DFT results

silver tantalum sulfide AgTaS3 (Cmcm) | DFT (r2SCAN) | volume per atom 19 Å³/atom [measured: volume = 18.39 Å³/atom (diffraction)]
MgAu8 (P-31m) | DFT (r2SCAN) | volume per atom 17 Å³/atom
I1 Sc1 Se1 (Pmmn) | rev-vdW-DF2 | volume per atom 30 Å³/atom
BaAcAl6 (Amm2) | DFT (r2SCAN) | volume per atom 25 Å³/atom